Simulation summary

With rMGGAC, we obtain for BiInAu2 in P4/mmm, tetragonal a calculated band gap of 0.00 eV.
Calculations on Ta2WVTe8 in P3m1 (+1.6% biaxial strain in the (0001) plane, other dimensions held) with rev-vdW-DF2 (remark: doubtful) yield a net moment of 0.08 μB/atom.
With HSE06 hybrid DFT, we obtain for Pb3MgS2SeTe in I4mm, tetragonal a calculated smallest direct gap of 1.295 eV and a median energy of the optical transitions of 3.625 eV.
With GGA-PBEsol, we obtain for CrGa3 in I4/mmm (remark: not the ground state) a volume of 14.3 Å³/atom.
Calculations on Zn2Hg2Se3S in Pm with SevenNet-0 (machine-learned potential) yield a bulk modulus of 48 GPa.
Calculations on TiC in P63/mmc, hexagonal with GGA-PBEsol yield a volume of 10.5 Å³/atom. Experimentally, TiC (Fm-3m) has a volume of 10.13 Å³/atom (diffraction).
Calculations on Zn2Rh3 in R-3m, rhombohedral with r2SCAN meta-GGA yield a density of states within about 0.2 eV of the Fermi level of 0.975 states/eV per atom.
With SevenNet-l3i5 (machine-learned potential), we obtain for GaInAs2 in P-4m2, tetragonal (on the lattice of InGaSb2) a bulk modulus of 18 GPa.